Computed values

1. AlLiNiSc (F-43m): HSE (remark: without LO-TO splitting) highest-frequency Γ mode without LO–TO splitting 439 cm^-1
2. SnMo2Se6 (Cm): rev-vdW-DF2 electronic density of states near the Fermi level (within about 0.2 eV) 0.331 states/eV per atom
3. Au2Lu (P6/mmm): PET-OMat-S (machine-learned potential) volume per atom 21 Å3/atom
4. NaPbCoH6 (Cm): PBEsol+DMFT calculated band gap Eg 1.4 eV
5. RuRh4Ni5 (P3m1), +2.25% biaxial strain in the (0001) plane: GGA-PBEsol (remark: doubtful) magnetization M 0.4 μB per atom
6. PtPdGe (P6_3mc): MACE-MPA-0 (machine-learned potential) bulk modulus B 152 GPa
7. Mn3CoMoGe3 (P6322): GGA-PBEsol ΔHf 0.0 eV/atom
8. D019 GaFe3 (P6_3/mmc), +1.5% biaxial strain in the (0001) plane: CHGNet 0.3.0 (machine-learned potential) volume per atom 12 Å3/atom; vs experiment: unstrained GaFe3 (Pm-3m): volume = 12.45 Å³/atom (diffraction)
9. W2Si3Ge (Amm2): LAK (remark: doubtful: it includes the strain energy of another functional's geometry) ΔHf -0.1 eV/atom
10. InRh2Mn (P4/mmm), +2% biaxial strain in the (001) plane: r²SCAN out-of-plane strain normal to (001) -1.933 %
11. Ge5Si10C (P3m1), +2% biaxial strain in the (0001) plane, other dimensions held: GGA-PBEsol electronic density of states near the Fermi level (within about 0.4 eV) 0.087 states/eV per atom, strain energy per atom 10.26 meV atom⁻¹, average in-plane stress (tensile positive) 4.091 GPa
12. Ti2GaCuO6 (R3), -1.2% biaxial strain in the (10-10) plane: MACE-MPA-0 (machine-learned potential) volume per atom 10 Å3/atom
13. CdGePSb (I2_12_12_1), on the lattice of CdGePAs: PBEsol+D3 calculated minimum direct energy gap 0.296 eV
14. cubic double perovskite NbScPb2O6: SCAN+rVV10 calculated minimum direct energy gap 2.904 eV; vs experiment: NbScPb2O6 (alloy, Pm-3m): band gap = 3.2 eV (optical absorption edge)
15. RbZnCrF6 (P312): GGA-PBEsol shear modulus (VRH average) 15.41 GPa, E_VRH 40.79 GPa, elastic stiffness constant C11 76.14 GPa, elastic stiffness constant C12 40.56 GPa, elastic stiffness constant C13 23.55 GPa, elastic stiffness constant C33 42.76 GPa
16. Co3MnHf2 (R-3m): PBEsol+DMFT largest lasting magnetic moment of any d shell in the paramagnetic regime 1.737 Bohr magnetons, largest unscreened (instantaneous) d-shell local moment 2.531 Bohr magnetons
17. Ti4PbO9 (C2): GGA-PBEsol me* 3.89 mₑ
18. Al3InN3P (Cm): GGA-PBEsol ΔHf -0.6 eV/atom
19. CaHgPH (P63mc): HSE calculated band gap Eg 1.4 eV
20. SnIn6Sr2 (P-3m1): MACE-MPA-0 (machine-learned potential) lowest optical-branch frequency at the BZ center (negative for an imaginary mode) 12.23 cm^-1
21. CO2 (R-3c): r2SCAN+D3(BJ) (remark: doubtful) direction-averaged hole mass mh (harmonic mean) 4.396 mₑ
22. Ni5Co (Cmmm): r²SCAN electronic density of states near the Fermi level (within about 0.2 eV) 1.060 states/eV per atom, spin polarisation in the vicinity of the Fermi level -73.31 %, highest spin moment of any atom 1.927 Bohr magnetons
23. InN (F-43m), at 15 GPa: GGA-PBEsol volume per atom 14 Å3/atom; vs experiment: InN (P63mc) at ambient pressure: volume = 15.39 Å³/atom (diffraction)
24. HgCd3S4 (R3m), +1% biaxial strain in the (11-20) plane: Stillinger-Weber (force field) volume per atom 25 Å3/atom
25. C6H4S4 (P2_1/c), at 1.5 GPa: rVV10 (remark: without LO-TO splitting) highest-frequency Γ mode without LO–TO splitting 3151 cm^-1
26. PdIr5 (P4/mmm): GGA-PBEsol lowest optical-branch frequency at the BZ center (negative for an imaginary mode) 74.22 cm^-1
27. Sr2VO3 (C2/m): GGA-PBEsol shear modulus (VRH average) 75.18 GPa, E_VRH 187.1 GPa, highest spin moment of any atom 2.131 Bohr magnetons, Poisson's ratio (Voigt–Reuss–Hill average) 0.244, polycrystalline P-wave velocity 6.319 km/s, speed of sound (shear waves, polycrystal) 3.676 km/s
28. ilmenite-type SnMgO3: r²SCAN volume per atom 11 Å3/atom
29. BiCaBaBr (R-3m), -1.5% uniaxial strain along [1-100]: WC me* 0.21 mₑ
30. Mo3Al2C (P4132): revTPSS electronic density of states near the Fermi level (within about 0.4 eV) 0.661 states/eV per atom
31. Cu7Pd3 (C2/m): r²SCAN ΔHf -0.1 eV/atom
32. CrS (P63/mmc), on the lattice of CrSe: PBEsol+DMFT largest lasting magnetic moment of any d shell in the paramagnetic regime 3.902 Bohr magnetons, largest unscreened (instantaneous) d-shell local moment 4.042 Bohr magnetons